r²SCAN predicts that HgTe (mercury telluride) (F-43m) has a volume of 36 Å^3/atom. Experiment gives HgTe (F-43m) a volume of 33.50 Å³/atom (diffraction).
AM05 predicts that BSb (boron antimonide) (P42/mnm) has a volume of 19 Å^3/atom.
r²SCAN gives V2O5 (vanadium(V) oxide) (Pmma) (with the lattice vectors of Ta2O5) a mean density of states in a window of roughly ±0.4 eV centred on E_F of 0.215 states/eV per atom.
PBEsol predicts that BiInK2I6 (R3) has an elastic constant C13 of 11.66 GPa, an elastic constant C33 of 14.27 GPa, an elastic constant C44 of 7.02 GPa, a polycrystalline Poisson's ratio ν (Hill average) of 0.364, a longitudinal acoustic velocity (polycrystalline average) of 2.118 km/s and a v_t (polycrystal) of 0.979 km/s.
HISS predicts that Ti2TaV3C4 (P-3m1) (remark: doubtful: the cell isn't fully relaxed) has a calculated band gap E_g of 0.0 eV.
PBEsol gives Ba2MnO3 (P-3m1) a volume of 17 Å^3/atom. In the lab, Ba2MnO3 (Cc) shows a volume of 17.88 Å³/atom (diffraction).
MS2 gives hexagonal boron nitride ((0001) biaxial strain, ε = -3%) (remark: doubtful) a hole eff. mass (directional harmonic avg.) of 0.962 m₀.
SOGGA predicts that TiPtNiRu (F-43m) has a magnetization M of 0.2 μ_B/atom.
HSE06 gives ScInGaCoO6 (R3) a volume of 10 Å^3/atom.
PBEsol predicts that Pb3MgHg2Te6 (Cmmm) has a volume of 30 Å^3/atom.
r²SCAN gives Nb3Al (triniobium aluminide) (P4/mmm) an elastic constant C33 of 259.2 GPa, an elastic constant C44 of 55.00 GPa, a polycrystalline Poisson's ratio ν (Hill average) of 0.337, a longitudinal acoustic velocity (polycrystalline average) of 5.799 km/s, a v_t (polycrystal) of 2.873 km/s and an elastic-constant Debye temperature T_D of 370.3 K. In the lab, Nb3Al (Pm-3n) shows a longitudinal speed of sound of 5.76 km/s (polycrystal, 300 K) and a Debye temperature of 290 K.
r²SCAN predicts that Ir2NpSi2 (P4/nmm) (under uniaxial strain of +1.5% in the [001] direction) (remark: not the ground state) has a mean density of states in a window of roughly ±0.2 eV centred on E_F of 0.761 states/eV per atom, a spin polarisation near the Fermi level of 42.87 %, a largest local magnetic moment (spin contribution) of 3.475 μB, a strain energy of 2.531 meV/atom and a uniaxial tensile stress (negative in compression) of 3.175 GPa.
PBEsol gives CaIrGeSn (Cmc21) (under 2 GPa) a volume of 20 Å^3/atom.
TASK predicts that C4H4I2ZnN2 (Imma) has a hole eff. mass (directional harmonic avg.) of 0.754 m₀.
MEAM (force field) predicts that NiFe2Mn (P4/mmm) ((001) biaxial strain, ε = +1.6%) has a volume of 12 Å^3/atom.
PBEsol+SOC predicts that HfW2S2Se2Te2 (P3m1) has a mean density of states in a window of roughly ±0.2 eV centred on E_F of 0.358 states/eV per atom.
r²SCAN gives WSc6O12 (R-3) ((0001) biaxial strain, ε = -2.4%) a hole eff. mass (directional harmonic avg.) of 1.234 m₀ and a ⟨σ_∥⟩ (tension positive) of -8.838 GPa.
GLLB-SC predicts that epsilon-indium(III) sulfide (+3.6% shear, axes [11-20] and [1-100]) (remark: doubtful) has a hole eff. mass (directional harmonic avg.) of 0.719 m₀.
HSE06 gives Au2NiSn (P4/mmm) a mean density of states in a window of roughly ±0.2 eV centred on E_F of 0.398 states/eV per atom.
r²SCAN gives AlInSe2 (Cm) a volume of 28 Å^3/atom.
HSE12s gives Pd7Pt3Fe2 (C2/m) (+3.6% shear, axes [010] and [100]) a calculated band gap E_g of 0.0 eV.
HSE06+BSE gives cubic perovskite PZO an optical reflectance for 589 nm light of 20.97 % and a refractive index at 589 nm of 2.689. Measurements on PbZrO3 (Pbam) find a refractive index of 2.18 (at 589 nm, middle principal value).
r²SCAN predicts that Mo3Si4C7 (R3m) (under 7.5 GPa) has a volume of 11 Å^3/atom.
r2SCAN+rVV10 predicts that C10H6Cl2N2S2 (P-1) (at 1 GPa) has a hole eff. mass (directional harmonic avg.) of 4.537 m₀.
r²SCAN gives Al2Rh4FeAg (P4/mmm) a volume of 14 Å^3/atom.
PBEsol gives Co3Cu3Sn2 (Pmmm) (+1% uniaxial strain along [010]) a mean density of states in a window of roughly ±0.2 eV centred on E_F of 0.992 states/eV per atom, a spin polarisation near the Fermi level of -44.67 %, a largest local magnetic moment (spin contribution) of 0.865 μB, a strain energy of 0.483 meV/atom and a uniaxial tensile stress (negative in compression) of 1.015 GPa.
PBEsol predicts that Al3CoNb2 (Cmmm) has a formation energy per atom of -0.3 eV atom⁻¹.
PBEsol predicts that Ta6V2HfC6 (Immm) has a volume of 12 Å^3/atom.
r2SCAN+rVV10 predicts that Pb3O4 (lead(II,IV) oxide) (Pbam) (under uniaxial strain of +0.5% in the [100] direction) has an electron effective mass of 0.53 m₀.
vdW-DF-cx predicts that YSeF (yttrium fluoroselenide) (C2/m) has a hole eff. mass (directional harmonic avg.) of 0.816 m₀.
ADP (force field) predicts that Cu6Ta7 (R-3m) has a compression modulus of 193 GPa.
LDA predicts that Ni7Ta (Fm-3m) (remark: doubtful: it includes the strain energy of another functional's geometry) has a formation energy per atom of -0.1 eV atom⁻¹.